Calculated properties

compound  symmetry  system  theory  result  lab value
KZnHF2  P4/mmm  -  hybrid DFT (HSE06)  calculated direct gap Eg^dir 5.12 eV  -
Cs₃GaWO₆  P-1, #2  -  hybrid DFT (HSE06)  calculated direct gap Eg^dir 4.99 eV  -
BaLaO(BO3)  P-6m2  -  DFT (r2SCAN)  calculated direct gap Eg^dir 3.53 eV  -
ZrIrBi  F-43m  -  hybrid DFT (HSE06)  calculated direct gap Eg^dir 1.00 eV  -
ScRhO₃  R-3, #148  -  hybrid DFT (HSE06)  calculated direct gap Eg^dir 3.66 eV  -
TiTaO4I  Pm  no spin  r2SCAN+rVV10  calculated direct gap Eg^dir 0.76 eV  -
NaCdSb  Pnma, #62  -  r2SCAN+rVV10  calculated direct gap Eg^dir 0.40 eV  -
Sr₂AtIF₂  P4mm, #99  -  hybrid DFT (HSE06)  calculated direct gap Eg^dir 4.68 eV  -
PbSn3Te4  Pm-3m  -  hybrid DFT (HSE06)  calculated direct gap Eg^dir 0.28 eV  -
GaGe3Te  R-3m  -  hybrid DFT (HSE06)  calculated direct gap Eg^dir 0.74 eV  -
Li₂TiO₃  C2/m, #12  -  hybrid DFT (HSE06)  calculated direct gap Eg^dir 4.87 eV; volumetric mass density 3.47 g/cm3; formation energy with respect to competing phases -49 meV per atom  Li2TiO3 (C2/c): density = 3.43 g/cm³
scheelite SrWO₄  I4₁/a, #88  -  hybrid DFT (HSE06)  calculated direct gap Eg^dir 6.18 eV; volumetric mass density 6.26 g/cm3; formation energy with respect to competing phases -134 meV per atom  density = 6.35 g/cm³ (scheelite, calculated from X-ray cell)
Na₂PtS₂  Cmc2₁, #36  -  hybrid DFT (HSE06)  calculated direct gap Eg^dir 2.80 eV  -
BiI3  Cmcm  -  hybrid DFT (HSE06)  calculated direct gap Eg^dir 2.92 eV  BiI3 (R-3): smallest direct gap = 1.96 eV (single crystal, spectroscopic ellipsometry)
KTeS  I-42d, #122  -  hybrid DFT (HSE06)  calculated direct gap Eg^dir 1.60 eV  -
Ge2P2Se6  Pc  -  r2SCAN+rVV10  calculated direct gap Eg^dir 1.85 eV  -